DFT results

willemite-II silicon nitride, -2.4% biaxial strain in the (111) plane | PET-OMAD-S (machine-learned potential) | volume 9.3 Å³ per atom; vs expt.: unstrained Si3N4 (P63/m): volume = 10.39 Å³/atom (150 K, diffraction)
cubic SrTiO3 (Pm-3m), +2% biaxial strain in the (001) plane | HSE06 | calculated smallest direct gap 3.589 eV; vs expt.: unstrained SrTiO3 (cubic perovskite, Pm-3m): smallest direct gap = 3.75 eV (Γ-Γ)
BiSe (P63/mmc) | PBE (remark: doubtful) | density of states within about 0.2 eV of the Fermi level 0.527 states/eV per atom | mean Fermi velocity 6.927 10⁵ m/s
ordered Ga1.5Al0.5BN3 (No. 8), at 12 GPa | PBEsol | electron effective mass 0.46 electron masses
TaVN2 (No. 44) | revPBE (remark: doubtful) | density of states within about 0.2 eV of the Fermi level 0.091 states/eV per atom
Ge3SSeTe (P3m1) | PBEsol | bulk modulus 48 GPa
hexagonal tungsten carbide | PBEsol (remark: without LO-TO splitting) | highest zone-center phonon 623 cm⁻¹
WZrSe2Te2 (No. 156) | r2SCAN (remark: doubtful: it includes the strain energy of another functional's geometry) | formation energy -0.66 eV per atom
GaSn (Imm2), +2% biaxial strain in the (001) plane, other dimensions held | PBE | density of states within about 0.2 eV of the Fermi level 0.516 states/eV per atom | energy relative to the unstrained cell 5.860 meV/atom | mean in-plane stress, positive in tension 1.863 GPa
ordered Ga0.5Al0.5N (No. 156) | r2SCAN | volume 11.1 Å³ per atom
Li2IrZn (No. 216) | rev-vdW-DF2 | lowest optical phonon at the zone centre (negative if imaginary) 157.3 cm⁻¹
alpha-Ga2O3 (R-3c) | r²SCAN+rVV10 | calculated smallest direct gap 3.229 eV; vs expt.: smallest direct gap = 5.3 eV (α (corundum))
RuPt2Ni3Si6 (No. 99) | SevenNet-l3i5 (machine-learned potential) (remark: doubtful: it relaxed to a cell whose proportions differ from the given one's by over 8%) | lowest optical phonon at the zone centre (negative if imaginary) 36.35 cm⁻¹
BiTaSe4, sheet, +1% uniaxial strain in its plane, at right angles to a shortest lattice vector, other dimensions held | PET-OMat-S (machine-learned potential) | energy relative to the unstrained cell 0.636 meV/atom | uniaxial stress, positive in tension 0.481 N/m
Hg2Zn3SeTe4 (Imm2), +1.5% biaxial strain in the (001) plane | LDA | volume 28.7 Å³ per atom
GaPNSb (No. 156), on the lattice of GaBNSb | LDA | density of states within about 0.2 eV of the Fermi level 0.296 states/eV per atom | mean Fermi velocity 5.456 10⁵ m/s
KLaRu2O6 (P4/mmm) | PBE | formation energy -1.72 eV per atom
In3Ga3S2Se4 (No. 8), -2% uniaxial strain along [100] | HSE06@PBE | calculated band gap 1.29 eV
yttrium nickel borocarbide (No. 139) | vdW-DF-cx | density of states within about 0.2 eV of the Fermi level 0.481 states/eV per atom
ScGe2SbTe5 (No. 156), +2% biaxial strain in the (0001) plane, other dimensions held | rev-vdW-DF2 | mean distance to the nearest neighbour 2.960 Å | shortest distance from Sc to its first shell of neighbours 2.908 Å | longest distance from Sc to its first shell of neighbours 3.051 Å
Pb2SnTiO6 (No. 25), +6.75% shear strain between [100] and [010] | HSEsol | calculated band gap 2.96 eV
TiCrAlC (No. 156), -3% uniaxial strain along [0001] | PBEsol | volume 11.9 Å³ per atom
CuBiO2 (No. 99) | PBE | volume 15.1 Å³ per atom
ordered CoGa0.5Al0.5 (No. 123), +1% biaxial strain in the (110) plane | PET-MAD-S 1.6 (machine-learned potential) | lowest optical phonon at the zone centre (negative if imaginary) 184.5 cm⁻¹